Simulation summary

## ordered W0.5Mo0.5Ru3 (P-6m2)
GGA-PBE results
bulk modulus: 304 GPa

## bcc sodium
GGA-PBE results
bulk modulus: 8 GPa
experimental value: bulk modulus 6.8 GPa (bcc, 298 K)

## GaBiO4 (P3121)
SevenNet-l3i5 (machine-learned potential) results
bulk modulus: 16 GPa

## Zn4S2SeTe (P3m1)
PET-OMat-S (machine-learned potential) results
bulk modulus: 56 GPa

## cubic vanadium monocarbide
PET-OMAD-S (machine-learned potential) results
bulk modulus: 283 GPa

## ordered Sc0.2Ga0.4Al0.4N (P-1)
PET-OMat-S+D3(BJ) (machine-learned potential) results
bulk modulus: 220 GPa

## L12 NiAu3
EAM (force field) results
bulk modulus: 164 GPa

## Mg2Ge (Fm-3m), on the lattice of Mg2Sn
r²SCAN results
bulk modulus: 25 GPa
experimental value: unstrained Mg2Ge (Fm-3m): bulk modulus 54.6 GPa (Voigt average from measured stiffnesses)

## ordered Ba0.5Ca0.5HfO3 (P4/mmm)
GGA-PBEsol results
bulk modulus: 175 GPa

## ordered Sc0.5In0.25Al0.25N (P2/m)
MACE-MPA-0 (machine-learned potential) results
bulk modulus: 208 GPa

## cubic rubidium cadmium trifluoride
LDA+U results
bulk modulus: 75 GPa
experimental value: bulk modulus 61.4 GPa (cubic perovskite, 298 K, adiabatic, from single-crystal elastic constants, ultrasonic pulse)

## NaAg2 (Fd-3m)
MACE-MPA-0 (machine-learned potential) results
bulk modulus: 40 GPa

## monoclinic InSe (C2/m)
PBE+D3(BJ) results
bulk modulus: 33 GPa
experimental value: bulk modulus 44 GPa (equation-of-state fit)

## rocksalt hafnium monocarbide (Fm-3m)
PET-OMAD-S (machine-learned potential) results
bulk modulus: 227 GPa
experimental value: bulk modulus 241 GPa (298 K)

## LaGaPb (P63/mmc)
MACE-MPA-0 (machine-learned potential) results
bulk modulus: 51 GPa

## BeMg2O3 (Imm2)
MACE-MPA-0 (machine-learned potential) results
bulk modulus: 136 GPa